Computed values

At the PBEsol+DMFT level, Mo2VO8 (No. 164) shows a highest long-lived on-site d-electron moment in the paramagnetic (PM) phase of 0.870 μ_B and a maximum equal-time d-shell moment of 1.537 μ_B.
According to DFT-PBEsol, ordered YSc3Sb0.5As3.5 (No. 44) has a volume per atom of 21.5 Å3/atom.
According to DFT-r2SCAN, Zr3GeP (No. 8) (Cm ordering, 50% unlike pairs) has an E_f of -0.96 eV/atom.
At the DFT-PBEsol level, stannite-type CZGeSe (at 0.5 gigapascals) shows a volume per atom of 21.3 Å3/atom. When Cu2ZnGeSe4 (I-42m) at ambient pressure is measured, the volume is 21.73 Å³/atom (diffraction).
According to SCAN+rVV10, Cs2Eu2AsSb (P4mm) has a total magnetic moment per atom of 2.33 μB/atom.
According to DFT-PBEsol, lutetium(III) fluoride (No. 221) (uniaxially strained by +1.2% along [001]) has a mass density of 4.907 g/cm3, an average nearest-neighbor distance ⟨d_NN⟩ of 2.139 Å, a minimum first-shell distance around F of 2.132 Å, a maximum first-shell F–neighbour separation r_max of 2.159 Å and an average transverse strain of -0.052 %. In the lab, unstrained LuF3 (Pnma) shows a density of 8.3 g/cm³.
At the DFT (LDA) level, C3H9ISn (No. 11) (at 4.5 gigapascals) (remark: doubtful: the cells may differ in a second way, such as a distortion that only some of them made, so their differences needn't come from the stated change) shows a computed minimum direct band gap of 3.140 eV.
At the DFT-HSE06 level, C8H32B6CrO2 (No. 14) (remark: not the ground state; doubtful: the run may have ended in a false, metastable or unconverged electronic or spin state) shows a computed energy gap of 3.34 eV.
At the DFT-r2SCAN level, ordered Sn0.6Si0.4 (No. 166) (at 0.5 gigapascals) shows an average DOS within approximately ±0.2 eV of the Fermi level of 0.029 states/eV per atom.
According to DFT-HSE06, In4SiS4 (No. 9) has a computed energy gap of 0.97 eV.
At the HSEsol level, Ag3TlGa2S6 (I-4) shows a computed minimum direct band gap of 1.422 eV and an orientationally averaged effective hole mass (harmonic average) of 0.439 m0.
According to PET-OMat-S (machine-learned potential), alpha-titanium ((11-20) in-plane biaxial strain of +0.5%) has a strain energy E_s of 0.859 meV/atom and an average in-plane stress (tensile positive) of 1.189 GPa.
At the DFT-r2SCAN level, Al4AuCuY6 (No. 139) (with the lattice vectors of Sc6CuAuAl4) shows an average nearest-neighbor distance ⟨d_NN⟩ of 2.896 Å and an Y-site bond distance averaged over the first neighbor shell of 3.057 Å.
At the PET-OMat-S (machine-learned potential) level, Pd6ZnTa (No. 187) shows an elastic stiffness constant C44 of 36.35 GPa, a ν_VRH of 0.369, a longitudinal sound speed in the polycrystalline material of 4.564 km/s, a S-wave velocity of the polycrystalline material of 2.082 km/s and a Debye temperature from elastic constants of 281.7 K.
At the WC level, CaAuAgO2 (No. 15) shows an orientationally averaged effective hole mass (harmonic average) of 0.871 m0.
At the DFT-HSE06 level, stannite CdCu2SiTe4 (No. 121) ((110) in-plane biaxial strain of -1.2%) shows a volume per atom of 27.8 Å3/atom.
According to HSE06+D3, SbSe2 (No. 12) (with the lattice vectors of AsSe2) (remark: doubtful: the cell's symmetry or starting geometry may have kept it from a lower structure) has an average nearest-neighbor distance ⟨d_NN⟩ of 2.493 Å and an average of the 3 shortest interatomic distances from the Sb site of 2.759 Å.
At the DFT (LDA) level, Ga2ZnSiO6 (No. 187) (at 8 gigapascals) shows a computed energy gap of 0.00 eV.
According to DFT-PBEsol, ordered CoGa0.2Al0.8 (No. 123) has an E_f of -0.56 eV/atom.
At the DFT (LDA) level, Co3RuSc4 (No. 123) (remark: doubtful: the k-mesh, or the interpolation on it, may be too coarse) shows an average DOS within approximately ±0.2 eV of the Fermi level of 0.379 states/eV per atom.
At the rVV10 level, VWS3Se (P3m1) (at 4 GPa) shows an average DOS within approximately ±0.4 eV of the Fermi level of 0.297 states/eV per atom, a spin polarisation near the Fermi level of -30.68 % and a maximum local spin moment of 0.739 μ_B.
At the PET-OMAD-S (machine-learned potential) level, Hg2Zn3MgTe6 (No. 5) ((001) in-plane biaxial strain of +0.8%) shows a strain energy E_s of 0.557 meV/atom and an average in-plane stress (tensile positive) of 0.353 GPa.
At the DFT-r2SCAN level, MgBa2S3 (No. 164) shows a computed energy gap of 2.39 eV.
At the GW (G0W0 from r²SCAN) level, FeSc3O6 (No. 36) (remark: not the ground state) shows a computed energy gap of 4.01 eV.
According to DFT-PBEsol, In5BP4Sb2 (Pm) has a volume per atom of 25.4 Å3/atom.
According to DFT (LDA), ordered MoReS3.5Se0.5 (No. 156) (remark: doubtful: it includes the strain energy of another functional's geometry) has an E_f of -0.72 eV/atom.
At the DFT-HSE06 level, Pt3CoCu6Al2 (Cm) shows a volume per atom of 13.2 Å3/atom.
According to DFT-PBE, FeLu2As2 (No. 36) has a total magnetic moment per atom of 0.00 μB/atom.
According to DFT-PBEsol, ZnCd2Se2Te (No. 119) has a polycrystalline shear modulus in the Voigt-Reuss-Hill approximation of 17.45 GPa, a Hill Young's modulus E_H of 47.04 GPa, an elastic stiffness constant C11 of 80.12 GPa, an elastic stiffness constant C12 of 29.91 GPa and an elastic stiffness constant C13 of 44.64 GPa.
At the PET-OMat-S (machine-learned potential) level, NbTi3B4 (No. 166) shows a bulk modulus B of 182 GPa.
At the DFT-r2SCAN level, Y2Ti6N (No. 164) shows a volume per atom of 18.9 Å3/atom.
According to CAM-B3LYP, bismuthinite (Bi2S3) (Pnma) (+3% biaxial strain in the (100) plane) has a computed minimum direct band gap of 4.635 eV. Measurements on Bi2S3 (Pnma) find a smallest direct gap of 1.7 eV (electrodeposited film).